## CuO [P42/mmc], +2.25% biaxial strain in the (110) plane
PET-OMAD-S (machine-learned potential) results
atomic volume: 10.7 Å³/atom
observed: unstrained CuO (C2/c): volume = 10.13 Å³/atom (diffraction)

## Cr2NbWN4 [P3m1], +0.8% biaxial strain in the (0001) plane
r2SCAN results
lattice parameter a: 3.183 Å
length of lattice vector c: 10.34 Å
calculated density: 7.999 g/cm^3
mean distance to the closest neighbouring atom: 1.922 Å
shortest bond length from W to its first coordination sphere: 1.995 Å
longest W–X distance (X = first-shell neighbor): 2.145 Å

## AuAlTe2 [I-42d]
optPBE-vdW results
remark: without LO-TO splitting
top zone-centre optical mode: 294 cm^-1

## NiZn2Cu4 [R3m]
HSE06 results
remark: doubtful: it includes the strain energy of another functional's geometry
ΔEf: 0.02 eV/atom

## Co2Ni2AgAl5 [P2/m], on the lattice of Co2Ni2CuAl5
LDA results
net magnetic moment μ: 0.00 μB/atom

## Sb2S2Se [R-3m]
HSE06+D3 results
K0: 28 GPa

## Ir2CdGa [Fm-3m]
r2SCAN results
D(E) averaged from about 0.2 eV below to about 0.2 eV above EF: 0.264 states/eV per atom
mean Fermi speed: 9.109 10⁵ m/s
GH: 62.90 GPa
Hill-averaged Young's modulus: 172.0 GPa
C11: 294.7 GPa
C12: 176.5 GPa

## CsCuSe [P63/mmc]
PBEsol results
atomic volume: 27.4 Å³/atom

## Sc4HfTaCo6 [I4/mmm]
AM05 results
remark: doubtful: it includes the strain energy of another functional's geometry
ΔEf: -0.31 eV/atom

## LiH4PCO3 [P21/c], +2.4% uniaxial strain along [010], other dimensions held
HLE16 results
computed energy gap: 7.72 eV

## Mg4SSe2Te [C222], -0.8% uniaxial strain along [001]
PBEsol results
harmonic mean of the directional hole effective masses: 1.262 m_e
E_strained − E_unstrained: 0.122 meV per atom
uniaxial tensile stress (negative in compression): -0.173 GPa

## Mn2Ag2AsS6 [C2/m], no spin
HSE06 results
remark: doubtful: it includes the strain energy of another functional's geometry
ΔE vs. FM start: 1427 meV per Mn atom

## W2Fe3Si [P63/mmc], spins up-up-down
PBEsol results
highest spin magnetic moment among all atomic sites: 0.876 μ_B
energy referenced to the calculation started from parallel spins: 76.92 meV per Fe atom
D(E) averaged from about 0.4 eV below to about 0.4 eV above EF: 1.434 states/eV per atom
spin polarisation in the vicinity of the Fermi level: -5.59 %

## Al4N2PAs [R3m], +3.6% biaxial strain in the (11-20) plane
r2SCAN results
lattice parameter a: 3.563 Å
length of lattice vector c: 36.48 Å
calculated density: 3.097 g/cm^3
mean distance to the closest neighbouring atom: 2.054 Å
shortest bond length from N to its first coordination sphere: 1.918 Å
longest N–X distance (X = first-shell neighbor): 2.230 Å

## Sc2FeCo3 [R-3m]
MACE-MPA-0 (machine-learned potential) results
remark: without LO-TO splitting
top zone-centre optical mode: 291 cm^-1

## FeCo8 [I4/mmm], -2% uniaxial strain along [110]
SevenNet-l3i5 (machine-learned potential) results
E_strained − E_unstrained: 1.253 meV per atom
uniaxial tensile stress (negative in compression): -1.727 GPa

## CdBH5 [C2/c], -1.5% biaxial strain in the (001) plane, other dimensions held
r2SCAN results
me*: 0.60 m_e

## MgVSbO6 [Cm]
PET-OMat-S (machine-learned potential) results
atomic volume: 12.2 Å³/atom

## Ti2MoGe6 [C222]
r2SCAN results
longest Mo–X distance (X = first-shell neighbor): 2.835 Å

## ZrAl3-type Pd3In [I4/mmm], +1% biaxial strain in the (001) plane
HSE06 results
computed energy gap: 0.00 eV

## diplatinum silicide (Pt2Si) [I4/mmm], +3.6% biaxial strain in the (100) plane, other dimensions held
r2SCAN results
mean distance to the closest neighbouring atom: 2.509 Å
shortest bond length from Si to its first coordination sphere: 2.509 Å
longest Si–X distance (X = first-shell neighbor): 2.556 Å

## Co4Pd3Ni3 [P3m1], +1% uniaxial strain along [11-20]
HISS results
computed energy gap: 0.00 eV

## Cd4HgSe5 [I4/mmm]
PBEsol results
computed energy gap: 0.00 eV

## body-centered cubic elemental phosphorus
LDA results
D(E) averaged from about 0.2 eV below to about 0.2 eV above EF: 0.466 states/eV per atom
mean Fermi speed: 16.00 10⁵ m/s